Simulation summary

Calculations on La$_{4}$Y$_{4}$SnGe$_{3}$O$_{2}$ in Amm2 with DFT (PBEsol) yield a volume of 24.2 Å³/atom.
With MACE-MPA-0 (machine-learned potential), we obtain for Ca$_{8}$Bi$_{3}$PO$_{2}$ in Amm2 a volume of 26.3 Å³/atom.
Calculations on InZnI3 in C2/m with rev-vdW-DF2 yield a volume of 38.3 Å³/atom.
Calculations on trisilver phosphate in P$\bar{4}$3m with DFT (PBEsol) yield a volume of 14.0 Å³/atom. Experimentally, Ag3PO4 (P-43n) has a volume of 13.68 Å³/atom (diffraction).
Calculations on Sr$_{2}$Cu$_{3}$O$_{5}$ in Cmmm ((010) biaxial strain, ε = +2%) with hybrid DFT (HSE06) yield a volume of 13.5 Å³/atom.
With PET-MAD-S 1.6+D3(BJ) (machine-learned potential), we obtain for Cd$_{4}$S$_{2}$SeTe in Pmm2 a volume of 28.0 Å³/atom.
Calculations on PbGe$_{2}$Cl$_{6}$ in C2/m with rev-vdW-DF2 yield a volume of 32.3 Å³/atom.
Calculations on In$_{3}$Na$_{2}$TiO$_{6}$ in C2/m with DFT (PBEsol) yield a volume of 15.2 Å³/atom.
With DFT (r2SCAN), we obtain for YSb$_{2}$O$_{4}$Cl in P4/mmm a volume of 15.6 Å³/atom.
Calculations on K2S3 in Cmc21 (+0.8% uniaxial strain along [100]) with SevenNet-0+D3(BJ) (machine-learned potential) yield a volume of 25.9 Å³/atom. In the lab, unstrained K2S3 (Cmc21) shows a volume of 27.08 Å³/atom (diffraction).
Calculations on TaMo$_{2}$ in Cmmm with DFT (PBEsol) yield a volume of 16.0 Å³/atom.
Calculations on NiIn$_{5}$ in I4/mcm ((001) biaxial strain, ε = +1.5%) with DFT (r2SCAN) yield a volume of 22.6 Å³/atom.
Calculations on CdHg$_{4}$Se$_{5}$ in I$\bar{4}$ ((001) biaxial strain, ε = -1.5%) with PET-MAD-S 1.6+D3(BJ) (machine-learned potential) yield a volume of 28.9 Å³/atom.
Calculations on Ga$_{4}$As$_{3}$Bi in P$\bar{4}$3m with DFT (r2SCAN) yield a volume of 24.9 Å³/atom.
Calculations on LaCuGe in P6$_{3}$/mmc with DFT (PBEsol) yield a volume of 21.2 Å³/atom.
With DFT (PBEsol), we obtain for cubic Sr2NiWO6 in Fm-3m a volume of 12.0 Å³/atom. As measured, Sr2NiWO6 (I4/m) has a volume of 12.22 Å³/atom (diffraction).
Calculations on MgHf$_{4}$TiNi$_{6}$ in Imm2 ((001) biaxial strain, ε = +0.5%) with DFT (r2SCAN) yield a volume of 15.2 Å³/atom.
With rVV10, we obtain for C$_{4}$Br$_{4}$S$_{3}$ in P$\bar{1}$ a volume of 22.3 Å³/atom.
With rMS-RPBEl, we obtain for Nb$_{3}$TiC$_{2}$Ge$_{2}$ in P3m1 a volume of 14.1 Å³/atom.
Calculations on Ti$_{2}$Fe$_{7}$ in Fmmm with PET-OMat-S (machine-learned potential) yield a volume of 12.4 Å³/atom.
Calculations on MgSnC2N4 in R-3m with WC yield a volume of 13.4 Å³/atom.
Calculations on Mn$_{3}$Ge in Pm$\bar{3}$m (under uniaxial strain of -3% in the [001] direction) with DFT (PBEsol) yield a volume of 11.6 Å³/atom.
With r2SCAN+rVV10, we obtain for C10H8N2 in P21/c (at 4.5 GPa) a volume of 8.2 Å³/atom. Experiment gives C10H8N2 (P21/c) at ambient pressure a volume of 10.67 Å³/atom (100 K, diffraction).
Calculations on TiMoReSe6 in P3m1 with rVV10 yield a volume of 21.6 Å³/atom.
With DFT (PBEsol), we obtain for rhombohedral KNbO3 in R3m (-4.5% biaxial strain in the (11-20) plane) a volume of 12.1 Å³/atom. As measured, unstrained KNbO3 (P4mm) has a volume of 12.98 Å³/atom (diffraction).
Calculations on Co$_{7}$AgNi$_{2}$ in P3m1 with DFT (r2SCAN) yield a volume of 11.4 Å³/atom.
With DFT (r2SCAN), we obtain for MoCo$_{3}$Si$_{4}$ in R3 ((0001) biaxial strain, ε = +1%) a volume of 11.9 Å³/atom.
With rev-vdW-DF2, we obtain for Zr$_{3}$PtS$_{6}$Se$_{2}$ in P3m1 a volume of 22.6 Å³/atom.
Calculations on Ba$_{2}$SrWS$_{6}$ in C2/m with DFT (PBEsol) yield a volume of 25.8 Å³/atom.
With HSEsol, we obtain for Ni6CuAgIn4 in I4/mmm a volume of 13.8 Å³/atom.
Calculations on Hf$_{6}$CN$_{5}$ in C2/m (under uniaxial strain of -2.4% in the [010] direction) with DFT (PBEsol) yield a volume of 11.3 Å³/atom.
Calculations on TaNbVN$_{3}$ in P3m1 ((0001) biaxial strain, ε = +1.5%) with r2SCAN-L yield a volume of 10.5 Å³/atom.